According to GGA-PBEsol, Li2La2Ti3O10 in I4/mmm ((110) in-plane biaxial strain of -1%) has a lattice constant a of 3.829 Å, a lattice constant c of 25.99 Å, a density of 5.188 g/cm³, a mean distance to the nearest neighbour of 1.970 Å, a shortest distance from Ti to its first shell of neighbours of 1.767 Å and a longest distance from Ti to its first shell of neighbours of 1.955 Å. When unstrained Li2La2Ti3O10 (I4/mmm) is measured, a = 3.83, c = 26.56 Å (powder X-ray diffraction). At the GGA-PBEsol level, Li3NbTe3S in R3m shows a calculated band gap of 1.4 eV. According to SCAN, Th2BiN2 in I4/mmm (at 2 gigapascals) has a density of states within about 0.2 eV of the Fermi level of 0.170 states/eV per atom. At the HSE06 hybrid DFT level, NaCuTiN2 in P-4m2 shows a calculated band gap of 2.1 eV. According to HSE06 hybrid DFT, In4P2AsSb in Amm2 (remark: doubtful: the step to a band edge, which was taken from another method's bands, may not hold here) has a calculated band gap of 0.0 eV. According to GGA-PBEsol, ordered Hf0.25Ti0.75O2 in C2/m has a volume of 11 Å³ per atom. According to GGA-PBE, In3GaAs2Bi2 in P-4m2 (remark: without LO-TO splitting) has a highest zone-center phonon frequency of 189 cm⁻¹. At the GGA-PBE level, HfSiC2 in P63mc ((0001) in-plane biaxial strain of +0.5%) (remark: without LO-TO splitting) shows a highest zone-center phonon frequency of 797 cm⁻¹. According to rigid-ion Morse (force field), MnZnSn2O6 in R3 has a volume of 12 Å³ per atom. At the WC level, a free-standing 2D crystal of Cu2WS4 (both in-plane lattice constants changed by +2%) shows a calculated smallest direct gap of 1.947 eV. According to PET-OMAD-S (machine-learned potential), Ga4SbP3As2 in Cm has a volume of 23 Å³ per atom. At the HSE06@PBE level, a free-standing 2D crystal of ordered GaSe0.5S0.5 (both in-plane lattice constants changed by -1%) (remark: doubtful) shows an electron affinity of 3.4 eV. At the GGA-PBE level, rock-salt ScN ((001) in-plane biaxial strain of +4.5%) shows a volume of 12 Å³ per atom. Measurements on unstrained ScN (Fm-3m) find a volume of 10.94 Å³/atom (diffraction). At the r2SCAN+D3(BJ) level, Nb2WMoS8 in P3m1 ((0001) biaxial strain, ε_∥ = +3%, ε_⊥ = 0) shows an energy relative to the unstrained cell of 26.77 meV/atom and a mean in-plane stress, positive in tension of 7.512 GPa. At the GGA-PBE level, InSc5N6 in R3 (at the lattice parameters of InGa5N6) shows a mean distance to the nearest neighbour of 1.993 Å and a mean distance from the Sc site to its 4 nearest neighbours of 1.995 Å. At the DFT-LDA level, Cs4PbSnSe6 in Cm (remark: doubtful) shows a hole mass (harmonic mean over directions) of 0.427 m_e.